DFT results

Compound & Space group & System & Method & Remark & Result & experiment \\
\hline
MgYbGe & #62 & neutral Mg-on-Ge antisite defect (MgGe), 24-atom cell & r²SCAN & doubtful & density of states within about 0.4 eV of the Fermi level 4.248 states/eV per atom & - \\
ordered CdS$_{0.75}$Se$_{0.25}$ & #31 & - & MACE-MPA-0 (machine-learned potential) & - & formation energy -0.65 eV per atom & - \\
AlSe & #186 & - & PET-MAD-S 1.6+D3(BJ) (machine-learned potential) & - & volume 24.9 Å³ per atom & - \\
SnPb$_3$SeTe$_3$ & #160 & I substitutional on Te (ITe) (site 1 of 3), 1 in 12 & BLYP & - & calculated widest gap near the Fermi level 0.446 eV; calculated gap between filled and empty levels 0.000 eV & - \\
Zr3Ta2AlC2 & P3m1 & (11-20) surface, 4.7 Å film & r²SCAN & - & mean distance to the nearest neighbour 2.314 Å; distance between the film's outermost nuclei 3.285 Å; shortest distance between two atoms 2.092 Å & - \\
Au$_2$Pd$_2$Ca$_7$ & #44 & - & MACE-MPA-0 (machine-learned potential) & - & volume 28.3 Å³ per atom & - \\
ZnHg$_5$S$_3$Se$_3$ & #156 & - & HSE & - & calculated widest gap near the Fermi level 0.282 eV; calculated gap between filled and empty levels 0.282 eV & - \\
HfPdNiAl & P63mc & (11-20) surface, 10.4 Å film & GAM & doubtful: it includes the strain energy of another functional's geometry & surface energy 2.05 J/m² & - \\
MoTa$_4$S$_{10}$ & #160 & vanadium substitutional on Ta (site 4 of 4), 25% V & BEEF-vdW & - & density of states within about 0.4 eV of the Fermi level 0.472 states/eV per atom; spin polarisation near the Fermi level -9.10 %; net spin moment of the cell 0.913 μB; largest spin moment on one atom 0.894 μB & - \\
TiZrN & #59 & - & PBEsol+DMFT & - & largest lasting moment of a d shell in the paramagnet 0.054 μB; largest instantaneous moment of a d shell 1.464 μB & - \\
rocksaline MoMgN$_2$ & - & Y substitutional on Mg (YMg), 1 in 8 & GGA-PBEsol & doubtful: the moment doesn't fit the electron count, so bands are partly filled on this k-mesh & net spin moment of the cell 0.655 μB; largest spin moment on one atom 0.066 μB & - \\
Al$_2$Fe$_5$ & #166 & (0001) surface plane, 11.6 Å film & GGA-PBEsol & - & mean distance to the nearest neighbour 2.358 Å; distance between the film's outermost nuclei 10.26 Å; shortest distance between two atoms 2.291 Å & - \\
Co$_4$N & #221 & Se substitutional on N (SeN), 1 in 8 & GGA-PBEsol & - & lattice constant a 3.708 Å; change in volume per atom 3.035 % & - \\
In8Te3Se2S3 & Cm & neutral Te vacancy (site 1 of 3), 48-atom cell & GGA-PBEsol & - & density of states within about 0.4 eV of the Fermi level 0.367 states/eV per atom & - \\
GeNO$_2$ & #6 & As substitutional on Ge (AsGe) (site 2 of 2), 1 in 8 & LDA & - & net spin moment of the cell 1 μB; largest spin moment on one atom 0.256 μB & - \\
GaPtCoMn & - & film with its surfaces parallel to the (110) planes, about 8 Å thick, with Fe for the outermost Co & HSE & - & net magnetic moment 1.63 μB per atom & - \\
SnK$_2$Se$_3$ & #2 & neutral Se self-interstitial (Se$_{i}$), 36-atom cell & DD-r2SCANH & - & calculated widest gap near the Fermi level 3.262 eV; calculated gap between filled and empty levels 3.262 eV & - \\
InPd$_2$Zr$_2$Sb & #122 & Ir substitutional on Pd (IrPd), 1 in 8 & r2SCAN+rVV10 & doubtful: it includes the strain energy of another functional's geometry & substitution energy -0.08 eV & - \\
ScLaO$_3$ & #11 & - & HISS+SOC & - & calculated smallest direct gap 6.103 eV & ScLaO3 (Pnma): band gap = 6.0 eV (onset of optical conductivity) \\
Al$_4$CuAg$_2$ & #44 & (010) surface plane, 9.6 Å film & r2SCAN+D3(BJ) & - & surface energy 1.41 J/m² & - \\
AlGa$_2$Ni$_3$ & #164 & (10$\bar{1}$0) surface plane, 10.5 Å film & r²SCAN & - & density of states within about 0.2 eV of the Fermi level 0.490 states/eV per atom & - \\
SC16 GaAs & - & Cd substitutional on Ga (CdGa), 1 in 16 & HSE & - & calculated gap between filled and empty levels 0.000 eV & - \\
AlScGe & - & film with its surfaces parallel to the (100) planes, about 8 Å thick (on the ordered crystal's own axes), with Ga for the outermost Al & GGA-PBEsol & - & work function 3.25 eV & - \\
Ca2Ni3ZnSi4 & P-4m2 & neutral Si vacancy (site 1 of 3), 30-atom cell & HSE & - & density of states within about 0.4 eV of the Fermi level 0.364 states/eV per atom & - \\
PdZrGe & #62 & - & r²SCAN & - & volume 17.1 Å³ per atom & - \\
BiSBr & #11 & freestanding sheet, 1 layer & LDA & - & electron affinity 5.51 eV & - \\
Au$_9$Mg$_2$ & #12 & (001) surface plane, 18.7 Å film & r²SCAN & - & surface energy 1.12 J/m² & - \\
Mo$_{11}$V & #71 & (001) surface plane, 13.2 Å film & HSEsol & - & density of states within about 0.2 eV of the Fermi level 0.511 states/eV per atom & - \\
Zn$_2$Cu$_2$Au$_2$Pd & #12 & Hg substitutional on Zn (HgZn), 1 in 8 & r²SCAN & - & density of states within about 0.4 eV of the Fermi level 0.292 states/eV per atom & - \\
Sn3AsTe2 & C2/m & (001) surface, 13.1 Å film & GGA-PBEsol & - & calculated band gap 0.00 eV & - \\
Pt$_4$S$_3$Se$_3$Te$_2$ & #1 & Bi substitutional on Te (BiTe) (site 1 of 2), 1 in 4 & r2SCAN+D3(BJ) & - & substitution energy 0.32 eV & - \\
Al$_3$Ru$_2$ & #139 & As substitutional on Ru (AsRu), 1 in 10 & LDA & doubtful: it includes the strain energy of another functional's geometry & substitution energy 2.55 eV & - \\